rhombohedral Cr6AgSe8 (space group R-3) by DFT-PBEsol => elastic constant C33 211.2 GPa, elastic constant C44 30.33 GPa, Poisson's ratio (Hill average) 0.353, longitudinal speed of sound in a polycrystal 3.938 km/s, transverse speed of sound in a polycrystal 1.876 km/s, elastic Debye temperature 243.2 K
RuIrO4 (space group Pmn21) by DFT (LDA) (remark: without LO-TO splitting) => top optical phonon 778 cm⁻¹
trigonal AsS2 (space group P-3m1) by r2SCAN+D3(BJ) => density of states within about 0.2 eV of the Fermi level 0.433 states/eV per atom, mean Fermi velocity 5.042 10⁵ m/s, shear modulus (Hill average) 19.77 GPa, Young's modulus (Hill average) 51.26 GPa, energy relative to the P21 structure 147.4 meV/atom, Poisson's ratio (Hill average) 0.296
monoclinic PbGeBr4 (space group P2/m) by rVV10 => computed band gap 2.03 eV
tetragonal CsRb3S2 (space group P-4m2) by DFT-PBEsol => lattice constant a 5.497 Å, lattice constant c 7.773 Å, density 3.206 g/cm³, mean distance to the nearest neighbour 3.356 Å
trigonal VTi3S4Te4 (space group P3m1) by DFT (LDA) => density of states within about 0.4 eV of the Fermi level 0.592 states/eV per atom, spin polarisation near the Fermi level 3.16 %, largest spin moment on one atom 0.750 μB
tetragonal PuIn (space group P4/mmm) by PBEsol+D3(BJ)-ATM => energy of formation -0.23 eV per atom
tetragonal CaAg2Se4 (space group I4_1/a), external pressure of 4 GPa by PET-MAD-S 1.6 (machine-learned potential) => volume 22.3 Å³ per atom
Zr4MnPd3 (space group P4/mmm) by DFT-PBEsol => energy of formation -0.51 eV per atom
monoclinic C10H4Cl2N4S4 (space group P2_1/c) by DFT (LDA) => hole mass (harmonic mean over directions) 0.941 m_e
Gd2B3C2 (space group Cmmm) by DFT-PBEsol => longest distance from C to its first shell of neighbours 1.533 Å
orthorhombic MgTiAg4 (space group Cmmm) by DFT-PBEsol => bulk modulus 111 GPa
CaTiO3 (space group P4/mbm) by DFT-PBEsol => volume 11.1 Å³ per atom [experimental value: CaTiO3 (Pnma): volume = 11.18 Å³/atom (diffraction)]
monoclinic Ba3Ga4Pb2 (space group C2/m) by vdW-DF => density of states within about 0.2 eV of the Fermi level 0.404 states/eV per atom
rhombohedral LiAg2BiCl6 (space group R3) by SCAN => mean electron mass 0.90 electron masses
trigonal SrMg2Sb2O8 (space group P-3) by DFT-PBEsol (remark: without LO-TO splitting) => top optical phonon 923 cm⁻¹
orthorhombic CaHg3STe3 (space group Amm2) by HSEsol => computed band gap 0.00 eV
tetragonal Pd8Cd (space group I4/mmm) by MACE-MPA-0 (machine-learned potential) => shear modulus (Hill average) 45.25 GPa, Young's modulus (Hill average) 122.2 GPa, elastic constant C11 217.0 GPa, elastic constant C12 71.65 GPa, elastic constant C13 120.3 GPa, elastic constant C33 167.1 GPa
monoclinic Ba8Te3SeH8 (space group C2/m) by PET-OMat-S (machine-learned potential) => shear modulus (Hill average) 15.69 GPa, Young's modulus (Hill average) 40.01 GPa, Poisson's ratio (Hill average) 0.275, longitudinal speed of sound in a polycrystal 3.228 km/s, transverse speed of sound in a polycrystal 1.797 km/s, elastic Debye temperature 199.1 K
tetragonal MgInAlSe4 (space group I-4) by HSE06+BSE => refractive index at 589 nm with excitons 2.709
CrC (space group Fm-3m) by DFT-r2SCAN (remark: doubtful) => bulk modulus 273 GPa
monoclinic C6H11F6N2P (space group P2_1/c) by r2SCAN+D3(BJ) (remark: without LO-TO splitting) => top optical phonon 3309 cm⁻¹
tetragonal Rb2SCl4Br2 (space group I4/mmm) by DFT-PBEsol => hole mass (harmonic mean over directions) 1.467 m_e
triclinic C8H7ClO2Ru (space group P-1), external pressure of 4 GPa by r2SCAN+rVV10 (remark: doubtful) => hole mass (harmonic mean over directions) 3.456 m_e
tetragonal La2Pt5Si2 (space group P4/mmm) by DFT-r2SCAN => volume 18.7 Å³ per atom
SnSeTe (space group C2/m), +1% biaxial strain in the (100) plane, other dimensions held by DFT-r2SCAN (remark: doubtful: the average over energy may be far from the value at the Fermi level itself, and can even change the other way) => density of states within about 0.2 eV of the Fermi level 0.383 states/eV per atom
orthorhombic Ti4MoSi3 (space group Cmmm) by DFT-PBEsol => volume 14.5 Å³ per atom
Cd3Hg2ZnTe6 (space group P3m1), +2.4% biaxial strain in the (0001) plane, other dimensions held by DFT-r2SCAN => mean in-plane stress, positive in tension 2.024 GPa
GaB4AsSb4 (space group Cm), -2.4% biaxial strain in the (001) plane by PET-OMAD-S (machine-learned potential) => energy relative to the unstrained cell 12.60 meV/atom, mean in-plane stress, positive in tension -4.620 GPa
tetragonal Sr2Ti2P2OF2 (space group I4/mmm) by DFT (LDA) => density of states within about 0.2 eV of the Fermi level 0.446 states/eV per atom
C7F5N (space group Pc) by evGW0@r2SCAN => computed band gap 7.20 eV
tetragonal Sc4As2PSe (space group P4/mmm) by r2SCAN+rVV10 (remark: doubtful: it includes the strain energy of another functional's geometry) => energy of formation -1.74 eV per atom